At the MACE-MPA-0 (machine-learned potential) level, orthorhombic CdZn4O5 (space group Imm2) (remark: without LO-TO splitting) shows an ω_max(Γ) of 511 cm⁻¹.

At the PBEsol level, cubic NbMg (space group Pm-3m) (remark: without LO-TO splitting) shows an ω_max(Γ) of 301 cm⁻¹.

According to LDA, trigonal GeBi2In2Se7 (space group P-3m1) (remark: without LO-TO splitting) has an ω_max(Γ) of 194 cm⁻¹.

According to MACE-MPA-0 (machine-learned potential), monoclinic Lu2GaAlO6 (space group Cm) (remark: without LO-TO splitting) has an ω_max(Γ) of 756 cm⁻¹.

According to PBEsol, tetragonal BaTiO3 (space group P4mm) (+0.5% biaxial strain in the (100) plane) (remark: without LO-TO splitting) has an ω_max(Γ) of 525 cm⁻¹. Measurements on unstrained BaTiO3 (tetragonal perovskite, P4mm) find a highest zone-centre phonon of 520 cm⁻¹ (powder, 300 K, Raman spectroscopy).

At the PBEsol level, tetragonal HfZrO4 (space group P-4m2) (remark: without LO-TO splitting) shows an ω_max(Γ) of 665 cm⁻¹.

At the EAM (force field) level, tetragonal Pt2CuAl6 (space group I4/mmm) (+1.5% biaxial strain in the (001) plane) (remark: without LO-TO splitting) shows an ω_max(Γ) of 282 cm⁻¹.

According to PET-OMat-S (machine-learned potential), zinc-blende InP (space group F-43m) (-0.75% uniaxial strain along [110]) (remark: without LO-TO splitting) has an ω_max(Γ) of 286 cm⁻¹. In experiments on unstrained InP (zinc blende (B3), F-43m), the highest zone-centre phonon is 306.9 cm⁻¹ (confocal micro-Raman).

At the PBE level, trigonal InScNP (space group P3m1) (remark: without LO-TO splitting) shows an ω_max(Γ) of 457 cm⁻¹.

At the vdW-DF-cx level, trigonal LiSbTe2 (space group P-3m1) (-2% uniaxial strain along [0001]) (remark: without LO-TO splitting) shows an ω_max(Γ) of 290 cm⁻¹.

According to r2SCAN, cubic IrSi2 (space group Fm-3m) (remark: without LO-TO splitting) has an ω_max(Γ) of 314 cm⁻¹.

At the PBEsol level, orthorhombic Ca2Si (space group Pnma) (remark: without LO-TO splitting) shows an ω_max(Γ) of 263 cm⁻¹.